Al2InGaO6 (space group R3) by MS2 → electron band mass 0.30 m0
Sn3C2Ge (space group P3m1), (11-20) surface, 3.7 Å film by DFT (LDA) → ionization potential 4.9 eV
Na6AsPSe8 (space group P-4, No. 81) by DFT-PBE → formation energy from the elements -0.7 eV/atom
InSb, (110) film, about 9 Å thick by DFT-PBE → ionization potential 4.5 eV
Au-Cu compound Au2Cu (space group P-3m1, No. 164), (0001) surface plane, 6.6 Å film by LDA (VWN) (remark: doubtful: the k-mesh, or the interpolation on it, may be too coarse) → density of states N(E) averaged over approximately EF ± 0.2 eV 0.311 states/eV per atom
η2-AlCu (space group C2/m) by DFT (LDA) → unit cell dimension a 11.85 angstrom, lattice constant b 4.026 angstrom, unit-cell parameter c 6.781 angstrom, conventional-cell β 124.9 degrees
K3TaO8 (potassium tantalum oxide) (space group I-42m, No. 121), neutral missing K atom (VK) (4-fold site), 24-atom cell by r2SCAN+rVV10 → calculated maximum gap around the Fermi energy 3.782 eV, calculated electronic gap between occupied and empty levels 0.000 eV
ZrSi2 (space group Cmcm), Sn substituting for Si (next to 4 Si and 4 Zr), under +1.2% of biaxial strain in the (001) plane, 1 in 20 by DFT (LDA) (remark: doubtful: it includes the strain energy of another functional's geometry) → substitution energy E_sub 0.5 eV
InGaS3 (indium gallium sulfide) (space group R3c, No. 161), neutral Ga-on-In antisite defect (GaIn), 40-atom cell by DFT-HSE06 → calculated maximum gap around the Fermi energy 1.300 eV, calculated electronic gap between occupied and empty levels 1.300 eV [experimental value: undoped InGaS3 (P61): band gap = 2.73 eV (imaging spectroscopic ellipsometry)]
GaInSbAs(11-20) surface (space group P3m1, No. 156), 4.4 Å film by DFT-HSE06 → ionization potential 5.6 eV
Li2TaNbO6 (lithium tantalum niobium oxide) (space group R3, No. 146) by DFT (LDA) → unit cell dimension a 5.078 angstrom, unit-cell parameter c 13.69 angstrom
ordered Cd0.5Zn0.5O(100) surface (space group Pmn21, No. 31), 10.2 Å film by PBEsol+D3(BJ) → surface energy 1.4 J/m^2
Nb2W2Mo (space group I4/mmm), neutral Mo-on-Nb antisite, 25-atom cell by DFT-r2SCAN → average nearest-neighbor outward relaxation at the defect site -0.021 angstrom, greatest distance moved by any host atom 0.023 angstrom
GeBi2Te4, sheet, under +3% of biaxial strain in its plane by DFT (LDA) → calculated electronic gap between occupied and empty levels 0.000 eV
ordered Mg0.4Zn0.6O (space group C2/m, No. 12), F substitutional on O (FO) (site 1 of 3), 1 in 15 by DFT-PBE → substitution energy E_sub 0.6 eV
WFeCo2Sb2 (tungsten iron cobalt antimonide) (space group Pmma, No. 51), neutral missing Co atom (VCo) (next to 2 Fe, 5 Sb and 4 W), 24-atom cell by DFT-PBEsol → density of states N(E) averaged over approximately EF ± 0.4 eV 1.052 states/eV per atom, spin polarization around the Fermi energy -34.73 %, total spin magnetic moment of the cell 11.94 μB, max. atomic spin moment ms 2.500 μB
Pt-Cu compound PtCu2 (space group I4/mmm, No. 139), (100) surface plane, 6.9 Å film by DFT-r2SCAN → density of states N(E) averaged over approximately EF ± 0.2 eV 0.427 states/eV per atom
ZnTiO3 (zinc titanium oxide) (space group C2/m, No. 12) by MACE-MPA-0+D3(BJ) (machine-learned potential) → bulk elastic modulus 123 GPa
GeSiN2O (space group P21), (100) surface, 4.8 Å film by DFT (LDA) → ionization potential 7.3 eV
SnSi5 (tin silicide) (space group P-3m1, No. 164), neutral missing Si atom (VSi) (site 2 of 5), 36-atom cell by DFT-PBEsol → average nearest-neighbor outward relaxation at the defect site -0.473 angstrom, greatest distance moved by any host atom 1.988 angstrom
ordered InP0.6As0.4(010) surface (space group Cm, No. 8), 8.6 Å film by DFT-r2SCAN → calculated E_gap 1.3 eV [experimental value: InP0.6As0.4 (alloy, F-43m): band gap = 0.93 eV (film, 4 K, photoluminescence)]
α-BeCl2 (space group Ibam, No. 72) by PBE+D3 → calculated E_gap 6.6 eV
InP (indium phosphide), film, in (10-10) orientation,, about 10 Å thick, with Sb for the outermost P by DFT (LDA) (remark: doubtful) → density of states N(E) averaged over approximately EF ± 0.2 eV 0.436 states/eV per atom
WMoGe2Si2 (space group P1) by revTPSS → calculated E_gap 0.0 eV
PtPdZn2 (space group Cmcm) by DFT-PBEsol → calculated E_gap 0.0 eV
TiGeO4 (space group Cmmm), (010) surface, 12.9 Å film by PW91 → ionization potential 7.8 eV
ordered GeS1.5Se0.5, Te substitutional on S (TeS) (site 2 of 3) in a sheet, 1 in 18 by DFT-PBE → calculated electronic gap between occupied and empty levels 0.142 eV, calculated maximum gap around the Fermi energy 0.367 eV
PbTe (lead telluride) (space group Fm-3m, No. 225), (110) surface plane, 13.5 Å film by r2SCAN+rVV10 → EA 3.9 eV [experimental value: PbTe (Fm-3m): electron affinity = 4.6 eV (photoemission)]
W2Ta2S3Te5 (space group P3m1) by DFT (LDA) → density of states N(E) averaged over approximately EF ± 0.4 eV 0.528 states/eV per atom
BaLaCuBO5 (space group P4bm), In substituting for Cu, 1 in 4 by r2SCAN+D3(BJ) → density of states N(E) averaged over approximately EF ± 0.4 eV 0.045 states/eV per atom
FeNbSe4 (iron niobium selenide) (space group Cm, No. 8), isolated sheet, 3 layers by PBE+D3(BJ) (remark: doubtful) → cleaving energy 0.5 J/m^2
ordered WS1.5Se0.5 (space group P3m1, No. 156), neutral Se-on-W antisite defect (SeW) (next to 6 S), 24-atom cell, from the pure elements by DFT-PBE (remark: doubtful: it includes the strain energy of another functional's geometry) → E_form 6.3 eV